DFT results

ζ-V₄C₃ was studied in r2SCAN, where its formation enthalpy equals -0.6 eV atom⁻¹.
Within r2SCAN, C1 Cd1 F1 K1 O3 (P6̄m2, hexagonal) is found to have an atomic volume of 14 Å³/atom. Measurements on it find a volume of 14.44 Å³/atom (293 K, diffraction).
Within MACE-MPA-0 (machine-learned potential), Na1 O2 Rb1 Zn1 (C2/c, monoclinic) (remark: without LO-TO splitting) is found to have a highest phonon wavenumber at q = 0 (without LO–TO splitting) of 472 cm⁻¹.
vacancy-ordered double perovskite cesium platinum iodide (+1.5% biaxial strain in the (111) plane) was studied in PBEsol, where its ΔE vs. the undeformed cell equals 1.183 meV/atom and its average in-plane stress (tensile positive) equals 0.311 GPa.
Sn2Re2STe7 (P3m1) was studied in HSE06, where its computed bandgap equals 0.0 eV.
Within vdW-DF3-opt1, Sc2Ti3N4 (P-3m1) (on the lattice of Sc2Zr3N4) (remark: doubtful) is found to have an average DOS within approximately ±0.2 eV of the Fermi level of 0.549 states/eV per atom.
Within r2SCAN, Ca2MnO3 (Immm) (+3.6% uniaxial strain along [010], other dimensions held) is found to have a net magnetization of 0.0 μB per atom.
Pd1 Rh1 Ti6 (Pm3̄, cubic) was studied in OFR2, where its formation enthalpy equals -0.4 eV atom⁻¹.
In3 O2 Y6 (I4/mmm, tetragonal) was studied in HSE06, where its atomic volume equals 25 Å³/atom.
C12H4F4Br2O2 (P-1) was studied in rVV10 (remark: doubtful), where its effective mass of electrons equals 2.04 mₑ.
O4 Rb3 Rh1 (I4/mmm, tetragonal) (-2% uniaxial strain along [100]) was studied in PBEsol, where its net magnetization equals 0.2 μB per atom.
ordered InSe₀.₅S₀.₅ (P3̄m1, trigonal) was studied in HSE06@PBE, where its computed bandgap equals 1.3 eV.
Within PBEsol, Ta5 Ti4 W1 (P4/mmm, tetragonal) (at 3 GPa) is found to have an atomic volume of 17 Å³/atom.
Al1 Cr4 Mo1 (F4̄3m, cubic) was studied in r²SCAN+rVV10, where its atomic volume equals 13 Å³/atom.
Bi1 Li2 O6 Ta1 (R3, rhombohedral) was studied in revTPSS, where its effective mass of electrons equals 0.72 mₑ.
Within r²SCAN+D3(BJ), O11 Sc2 Si4 (P1̄, triclinic) (at 1.5 GPa) is found to have a computed min. direct gap of 4.751 eV.
Cd1 Co1 Cs1 H6 (P312, trigonal) (at 3 GPa) was studied in r2SCAN, where its atomic volume equals 13 Å³/atom.
Sb1 Ta8 (I4/mmm, tetragonal) was studied in r2SCAN (remark: doubtful: the cell is unstable against strain in DFT), where its C11 equals 194.1 GPa, its C12 equals 242.4 GPa, its C13 equals 152.8 GPa, its C33 equals 255.9 GPa and its C44 equals 80.73 GPa.
Within PBEsol+DMFT, S2 Se4 V2 W1 (Cm, monoclinic) is found to have a largest paramagnetic-state d-shell local moment at long times of 0.418 μB, a maximum equal-time d-shell moment of 1.826 μB and a mass enhancement m*/m of 1.359.
Al2Ga2S5Se (C2) was studied in r2SCAN, where its effective mass of electrons equals 0.46 mₑ.
Al2 Ba1 F10 Sr1 (Imm2, orthorhombic) was studied in SG4, where its computed bandgap equals 5.7 eV.
Within r2SCAN, ordered Hf₀.₇₅Zr₀.₂₅Cu (P4/mmm, tetragonal) (remark: doubtful) is found to have a maximum local spin moment of 0.547 μB.
Within PBEsol, Ge2 Se3 Sn4 Te3 (P2/m, monoclinic) is found to have an atomic volume of 27 Å³/atom.
Within PET-OMat-S (machine-learned potential), Mn1 O8 Rh2 W1 (Cmmm, orthorhombic) (-1.2% biaxial strain in the (100) plane) is found to have a ΔE vs. the undeformed cell of 4.869 meV/atom and an average in-plane stress (tensile positive) of -5.900 GPa.